Computed values

r²SCAN gives Cs2LiAlCl6 [Fm-3m] (+2.25% biaxial strain in (111), no Poisson relaxation) a calculated VBM–CBM gap of 4.60 eV.
HSE06+D3(BJ) predicts that AgBrCl [P21/m] (+2% uniaxial strain along [010]) has a calculated VBM–CBM gap of 0.00 eV.
In experiments on Hf2Ge (I4/mcm), the band gap is 0 eV (metallic, no gap). HSE12s predicts that Hf2Ge [I4/mcm] has a calculated VBM–CBM gap of 0.00 eV.
WC predicts that CsRbThBaS4 [P2/m] has a calculated VBM–CBM gap of 2.19 eV.
GAM gives Ti3NbPt2 [P4/mmm] a calculated VBM–CBM gap of 0.00 eV.
HSE predicts that Ti3GeO8 [Pmmm] (at the lattice parameters of Sn3GeO8) has a calculated VBM–CBM gap of 2.41 eV.
optPBE-vdW gives CaPtMnSi2 [I-4m2] a calculated VBM–CBM gap of 0.00 eV.
evGW@r²SCAN predicts that ordered Mg0.25Cd0.75Te [I-42m] has a calculated VBM–CBM gap of 2.36 eV.
HSE predicts that TiTa2W [P4/mmm] (on the lattice of TiTa2Cr) has a calculated VBM–CBM gap of 0.00 eV.
WC predicts that Sr3PbO4 [Pm-3m] (at the lattice parameters of Sr3CaO4) has a calculated VBM–CBM gap of 1.39 eV.
HSE predicts that AgPO3 [C2/m] has a calculated VBM–CBM gap of 1.93 eV.
HSE predicts that ordered In0.5Al0.5BSb2 [R3m] has a calculated VBM–CBM gap of 0.00 eV.